DFT results

r²SCAN+D3(BJ) gives HfTi₂Te₅Se [Cc, No. 9] a calculated band gap of 0.00 eV.
HSE12+SOC gives a (11-20) slab of MgZnIn (t ≈ 9 Å, outermost In atoms replaced with Sn) a calculated band gap of 0.00 eV.
HSE06+D3 gives a sheet of ZrSe2Cl2 [C2/m] (1 layer) a calculated band gap of 2.40 eV.
r²SCAN+rVV10 gives the (010) surface of Y₆PSe₃S₂ [C2/m, No. 12] (d_slab = 11.8 Å) a calculated band gap of 0.00 eV.
PBEsol gives MgIrGe [P-62m, No. 189] a calculated band gap of 0.00 eV.
HSE06 predicts that the (110) surface of Ag2ZnF5 [Cmcm] (8.0 Å film) has a calculated band gap of 0.18 eV.
HSE06 gives the (11-20) surface of RbY₂TlS₄ [P-6m2, No. 187] (d_slab = 10.0 Å) a calculated band gap of 2.95 eV.
HSE06 predicts that the (110) surface of La₂H₅ [I4₁/amd, No. 141] (d_slab = 9.7 Å) has a calculated band gap of 0.00 eV.
HSE06 gives the (001) surface of RuP₃ [P-1, No. 2] (d_slab = 10.9 Å) a calculated band gap of 0.00 eV.
HSE06 gives the (110) surface of AgCu [P4/mmm] (4.1 Å film) a calculated band gap of 0.00 eV.
As measured, bulk SrS (Fm-3m) has a band gap of 4.1 eV. PBEsol predicts that the (110) surface of rock-salt SrS (d_slab = 8.4 Å) has a calculated band gap of 2.29 eV.
HSE06 predicts that Na₂ZnSiSe₄ [I-4, No. 82] has a calculated band gap of 3.24 eV.
PBEsol gives the (11-20) surface of BaFeTeO₆ [P312, No. 149] (d_slab = 10.2 Å) (remark: doubtful: the gap is so narrow that the bands may be crossed or inverted) a calculated band gap of 0.04 eV.
HSE06+D3 gives a sheet of Li2PtBr6 [P-31m] (2 layers) a calculated band gap of 3.07 eV.
r2SCAN predicts that the (100) surface of Hf4Rh3Zn [I4/mmm] (9.2 Å film) has a calculated band gap of 0.00 eV.
HSE12s predicts that the (010) surface of Cs₂PdS₂ [Immm, No. 71] (d_slab = 7.4 Å) has a calculated band gap of 2.11 eV.
HSE06 predicts that a (010) film of TlCdSb (about 10 Å thick) has a calculated band gap of 0.51 eV.
Experiment gives bulk Cd4HgTe5 (alloy, F-43m) a band gap of 1.05 eV (300 K, optical transmission). HSE06 predicts that the (010) surface of Cd₄HgTe₅ [Cm, No. 8] (d_slab = 9.2 Å) has a calculated band gap of 1.95 eV.
As measured, bulk Co2Ge (hexagonal, P63/mmc) has a band gap of 0 eV (metallic, no gap). r2SCAN predicts that the (100) surface of Co₂Ge [Pnma, No. 62] (d_slab = 4.9 Å) has a calculated band gap of 0.00 eV.
HSE12 gives the (100) surface of Mn₄Co₃Ni [I4/mmm, No. 139] (d_slab = 4.0 Å) a calculated band gap of 0.00 eV.
vdW-DF2 predicts that a (11-20) film of BaPdAs (about 9 Å thick, with Ni for the outermost Pd) has a calculated band gap of 0.00 eV.
HSE06 predicts that ScCr₅ [C2/m, No. 12] has a calculated band gap of 0.00 eV.
HSE06 gives the (10-10) surface of Sc₆ZnTe₂ [P-62m, No. 189] (d_slab = 20.0 Å) a calculated band gap of 0.00 eV.
PBEsol predicts that the (101) surface of B11 TiAg [P4/nmm, No. 129] (d_slab = 5.4 Å) has a calculated band gap of 0.00 eV.
HSE06 gives a (110) film of Au8Ag (about 12 Å thick ({100} on the underlying cubic axes), with Cu for the outermost Au) a calculated band gap of 0.00 eV.
HSE12s gives the (001) surface of LaCrF₆ [Fm-3m, No. 225] (d_slab = 8.4 Å) a calculated band gap of 6.45 eV.
HISS predicts that Sb₃AsS₆ [Pmc2₁, No. 26] has a calculated band gap of 1.67 eV.
BEEF-vdW gives Ti₃VC₂N₂ [Cm, No. 8] a calculated band gap of 0.00 eV.
HISS predicts that Mo₄Cr₃ [I4/mmm, No. 139] has a calculated band gap of 0.00 eV.
r2SCAN gives MgSnP [P4/nmm, No. 129] a calculated band gap of 0.00 eV.
HISS predicts that the (100) surface of SrCuMnGe2 [I-4m2] (4.2 Å film) has a calculated band gap of 0.00 eV.
HSE12 gives the (100) surface of WRu₃ [I4/mmm, No. 139] (d_slab = 5.7 Å) a calculated band gap of 0.00 eV.